DFT results

At the DFT (PBEsol) level, CFeO2Sr (space group P4/mmm) ((100) in-plane biaxial strain of -2.4%) shows a net magnetization of 0.32 μB per atom.
At the DFT (PBE) level, SrAu5 (space group P6/mmm) (+1.5% uniaxial strain along [0001], other dimensions held) shows a lowest zone-center optical phonon frequency (negative if imaginary) of 35.57 cm-1.
At the DFT (PBEsol) level, AlGaN3Y (space group Cm) (sheared by +3% between the [001] and [100] axes) shows a mean NN distance of 1.965 angstrom, a minimum distance from Al to its nearest neighbors of 1.884 angstrom and a longest Al bond length in the first coordination shell of 1.940 angstrom.
According to DFT (PBE), AuKO6Se (space group P312) (pressure: 12 GPa) has an atomic volume of 12.9 Å3/atom.
According to DFT (PBEsol), Cu2MnPbS4 (space group I-42m) has a ΔEf of -0.36 eV per atom.
According to DFT (PBEsol), Bi (space group Fm-3m) has a theoretical density of 11.51 g cm⁻³, a mean NN distance of 3.493 angstrom, a cell length a of 4.940 angstrom and a minimum distance from Bi to any other atom of 3.493 angstrom. When Bi (rhombohedral, R-3m) is measured, the density is 9.8 g/cm³ (298 K).
At the PET-OMat-S (machine-learned potential) level, N5Nb4V (space group P-6m2) ((0001) in-plane biaxial strain of +1%) shows an atomic volume of 10.8 Å3/atom.
According to PET-OMAD-S (machine-learned potential), Al2NP2Sb (space group I-4m2) (remark: without LO-TO splitting) has an ω_max(Γ) of 523 cm-1.
At the SevenNet-l3i5 (machine-learned potential) level, In6P3As2Sb (space group P-4m2) (+1.5% shear strain between [100] and [001]) shows a strain energy per atom of 0.590 meV atom⁻¹ and a shearing stress (τ) of 0.433 GPa.
According to DFT (r2SCAN), Al2C4Ti3V3 (space group P3m1) (using the Ti3Ta3Al2C4 cell parameters) has a mean NN distance of 2.240 angstrom and an average distance from the V site to its first coordination shell of 2.111 angstrom.
At the PET-MAD-S 1.6 (machine-learned potential) level, ordered Si1.5Ge0.5C (space group Cm) ((001) in-plane biaxial strain of +1.5%) shows an atomic volume of 13.5 Å3/atom.
According to DFT (PBEsol), a 2D slab of F2Na (remark: doubtful) has a near-Fermi-level density of states (DOS, window half-width ≈ 0.4 eV) of 0.206 states/eV per atom.
At the DFT (PBEsol) level, BaO4RuSr (space group I4mm) ((001) in-plane biaxial strain of -1.5%) shows an atomic volume of 13.8 Å3/atom.
According to rSCAN, GeLi2MoO6 (space group R-3) (pressure: 8 GPa) has a hole effective mass (harmonic mean over directions) of 1.827 m0.
According to PET-OMAD-S (machine-learned potential), ordered In0.25Al0.75As (space group P-43m) (uniaxial strain ∥ [001]: +2.25%) has a strain energy per atom of 2.266 meV atom⁻¹ and a tension-positive uniaxial stress of 1.370 GPa.
At the DFT (r2SCAN) level, Pd6GeSi2 (space group P-6) shows a near-Fermi-level density of states (DOS, window half-width ≈ 0.2 eV) of 0.203 states/eV per atom.
At the PET-OMat-S (machine-learned potential) level, Sn3GeO8 (space group Pmmm) (-1.5% biaxial strain in the (001) plane) shows a strain energy per atom of 8.909 meV atom⁻¹ and a mean in-plane stress σ∥ (positive = tensile) of -8.207 GPa.
At the MACE-MPA-0 (machine-learned potential) level, CdMg3Se6Zn2 (space group P31m) shows a lowest zone-center optical phonon frequency (negative if imaginary) of 49.50 cm-1.
According to PET-MAD-S 1.6+D3(BJ) (machine-learned potential), ordered MoS1.5Se0.5 (space group Pmn21) has an atomic volume of 18.6 Å3/atom.
At the DFT (PBEsol) level, NaPt2S3 (space group R-3m) (remark: doubtful) shows a mean clamped-ion dielectric constant of 9.789 and a polarization-averaged long-wavelength refractive index of 3.129.
At the DFT (r2SCAN) level, ordered WGe0.25Si1.75 (space group Amm2) shows a near-Fermi-level density of states (DOS, window half-width ≈ 0.4 eV) of 0.106 states/eV per atom.
At the DFT (PBE) level, Bi2TiAlO6 (space group P4/mmm) (at 3 GPa) shows an atomic volume of 11.6 Å3/atom.
At the LAK level, Sn3S2Se (space group P-3m1) (remark: doubtful: it includes the strain energy of another functional's geometry) shows a ΔEf of -0.31 eV per atom.
At the PET-MAD-S 1.6 (machine-learned potential) level, NaCl-type SeSn shows an atomic volume of 27.4 Å3/atom. As measured, it has a volume of 27.27 Å³/atom (diffraction).
According to PET-OMat-S (machine-learned potential), NbRu2Al (space group Fm-3m) (at 1.5 GPa) has an atomic volume of 14.8 Å3/atom. In experiments on NbRu2Al (Fm-3m) at ambient pressure, the volume is 14.43 Å³/atom (diffraction).
According to optB88-vdW, Li3NbS4 (space group P-43m) (+0.75% biaxial strain in the (001) plane) has an atomic volume of 27.3 Å3/atom.
At the r2SCAN+D3(BJ) level, HfSnTe8Zr2 (space group Cm) shows a near-Fermi-level density of states (DOS, window half-width ≈ 0.4 eV) of 0.314 states/eV per atom.
At the rigid-ion Morse (force field) level, K2NiF4-type Ba2O4Sn ((001) in-plane biaxial strain of -1.2%) (remark: without LO-TO splitting) shows an ω_max(Γ) of 724 cm-1.
According to PBE+D3(BJ), ordered SnS0.5Se1.5 (space group P2/m) ((001) in-plane biaxial strain of +1.2%) has an atomic volume of 25.1 Å3/atom.
According to r2SCAN+D3(BJ), H2SeO4 (space group P212121) has an atomic volume of 10.8 Å3/atom. Experimentally, it has a volume of 11.54 Å³/atom (diffraction).
At the DFT (PBEsol) level, B2FeMo (space group Pmc21) (+2% (100) biaxial strain, out-of-plane dimension fixed) shows a net magnetization of 0.38 μB per atom.
At the DFT (r2SCAN) level, AlGa5P5Sb (space group P3m1) shows an atomic volume of 21.6 Å3/atom.